DFT results

r²SCAN predicts that Bi<sub>4</sub>AuMo<sub>2</sub>ReO<sub>16</sub> (P1, #1) has a shear modulus μ of 17 GPa and an elastic modulus of 45 GPa. r²SCAN predicts that AgCu<sub>2</sub>PS<sub>4</sub> (Pmn2<sub>1</sub>, #31) has a cell volume per atom of 18.5 Å³ per atom. r²SCAN predicts that La<sub>3</sub>SmInBiAs<sub>3</sub> (P4/nmm, #129) has a heat of formation of -1.47 eV atom⁻¹. r²SCAN predicts that Ru<sub>3</sub>SeS<sub>5</sub> (P2<sub>1</sub>2<sub>1</sub>2<sub>1</sub>, #19) has a cell volume per atom of 15.4 Å³ per atom. r2SCAN+rVV10 gives Ba<sub>12</sub>Mg<sub>2</sub>ZrAs<sub>8</sub>Se<sub>4</sub> (P2, #3) an incompressibility of 40 GPa. r²SCAN gives the (001) surface of Zn2(NH2)F3 (Pmmn) a surface energy per unit area of 0.17 J/m². learned potential, on a structure that it relaxed and DFT didn't predicts that the Hf<sub>5</sub>Ru<sub>8</sub>Pt<sub>15</sub>B<sub>4</sub>(0001) surface (P-6m2, #187) (slab: large) has a C adsorption energy from a machine-learned potential (geometry optimized with that potential, not DFT) of 2.40 eV, an O adsorption energy from a machine-learned potential (geometry optimized with that potential, not DFT) of 0.22 eV and a ΔE_C* − ΔE_O* (ML potential, geometry relaxed by the same potential and not by DFT) of 2.18 eV. r2SCAN+rVV10 gives MgHg<sub>2</sub> (P6<sub>3</sub>/mmc, #194) a net magnetization of 0.00 μB per atom. the study of a defect (r2SCAN, against HSE06's band edges) predicts that interstitial H in BaAgCuTe2 (P4/nmm) has an energy of formation of the defect with the Fermi energy at the gap centre, in the growth limit that favours it of 1.75 eV. r²SCAN predicts that RbNdO2 (R-3m) has a density of 5.75 g/cc and a formation energy with respect to competing phases of -109 meV atom⁻¹. r²SCAN gives Ba<sub>6</sub>Mg<sub>20</sub>In<sub>3</sub> (R-3m, #166) an incompressibility of 28 GPa. r²SCAN predicts that Ta<sub>3</sub>Ni<sub>4</sub>Pt<sub>2</sub> (I4/mmm, #139) has a total density of states (TDOS) at E<sub>F</sub> of 0.38 per eV per atom. DD-r2SCANH gives Na3ScF6 (P21/c) an offset of the lowest direct gap above the band gap computed with DD-r²SCANH of 0.00 eV. r²SCAN gives tetragonal SrTiO3 (I4/mcm) a density of 5.11 g/cc, a formation energy with respect to competing phases of -47 meV atom⁻¹ and a cohesive energy per atom of 6.45 eV atom⁻¹. In the lab, SrTiO3 (Pm-3m) shows a density of 5.123 g/cm³ (298 K). r²SCAN predicts that Hf3OsAu2Al (Cmcm) has a net magnetization of 0.00 μB per atom. HSE06, as a correction to r2SCAN+rVV10 gives the CrV<sub>5</sub>F<sub>24</sub>(01-2) surface (P-1, #2) an E<sub>vac</sub> − E<sub>VBM</sub> (HSE06) of 10.50 eV and an EA (HSE06, most stable surface) of 7.75 eV. r²SCAN predicts that Co4ZnB4 (Immm) has a density of 7.50 g/cc, a formation energy with respect to competing phases of 62 meV atom⁻¹, a cohesive energy per atom of 5.21 eV atom⁻¹ and a total density of states (TDOS) at E<sub>F</sub> of 0.30 per eV per atom. r²SCAN predicts that BiAsO<sub>4</sub> (I4<sub>1</sub>/amd, #141) has a cell volume per atom of 14.2 Å³ per atom. Experiment gives BiAsO4 (P21/c) a volume of 13.35 Å³/atom (diffraction). r²SCAN gives monoclinic InNbO<sub>4</sub> a density of 6.22 g/cc, a formation energy with respect to competing phases of -54 meV atom⁻¹ and a cohesive energy per atom of 5.88 eV atom⁻¹. HSE predicts that Ca<sub>2</sub>MgWO<sub>6</sub> (R3, #146) has a calculated E<sub>g</sub> of 4.97 eV. HSE predicts that Gd<sub>2</sub>LuMg<sub>2</sub>Si<sub>3</sub>O<sub>11</sub>N (I-4, #82) has a calculated minimum direct band gap of 3.80 eV and a calculated E<sub>gap</sub> with SO coupling of 3.79 eV. GGA-PBEsol predicts that BaBiO<sub>3</sub> (P-1, #2) has a heat of formation of -1.81 eV atom⁻¹. r²SCAN predicts that Pd<sub>2</sub>Cu<sub>8</sub>AgAu<sub>13</sub> (P4mm, #99) has a cell volume per atom of 15.3 Å³ per atom. r2SCAN+rVV10 gives K<sub>16</sub>Cd<sub>8</sub>Te<sub>15</sub> (P1, #1) a cell volume per atom of 37.8 Å³ per atom. r2SCAN+rVV10 predicts that TiNb<sub>2</sub>Se<sub>6</sub> (P-3m1, #164) (remark: the magnetic order is undecided) has a site magnetic moment (max.) of 0.53 μ_B, a saturation magnetic polarisation J<sub>s</sub> of 0.10 T, an abs(P(E<sub>F</sub>)) of 63 % and an energy advantage of parallel spin alignment over the best alternative arrangement of 1 meV per magnetic atom. r²SCAN predicts that the V<sub>3</sub>WRe<sub>4</sub>OsAl(001) surface (I4/mmm, #139) has a surface energy per unit area of 3.45 J/m². DD-r2SCANH with spin-orbit coupling gives LiCu5Mg3Zn4Al4Se16 (P1) a calculated E<sub>g</sub> of 2.32 eV. HSE gives CaCoAlO<sub>4</sub> (Pnma, #62) a calculated E<sub>g</sub> of 3.91 eV. r2SCAN+rVV10 gives the ordered CuHg<sub>0.5</sub>Zn<sub>2.5</sub>AlTe<sub>5</sub>(101) surface (C2, #5) a VBM depth below vacuum of 5.15 eV. HSE predicts that CsBiO<sub>2</sub> (C2/c, #15) has a calculated minimum direct band gap of 3.40 eV and a calculated E<sub>gap</sub> with SO coupling of 3.32 eV. r²SCAN predicts that the Zr<sub>5</sub>Pt<sub>2</sub>In<sub>4</sub>(111) surface (Pbam, #55) has a vacuum work function of 3.72 eV. the study of adsorption in BEEF-vdW (on RPBE's structures) gives the Mn<sub>4</sub>FeGa(001) surface (C2/m, #12) a standard deviation of the hydrogen adsorption energy over the BEEF-vdW ensemble of 0.07 eV, a standard deviation of the nitrogen adsorption energy over the BEEF-vdW ensemble of 0.29 eV and a Bayesian error estimate (BEEF-vdW) for the difference in hydrogen and nitrogen adsorption energies of 0.24 eV.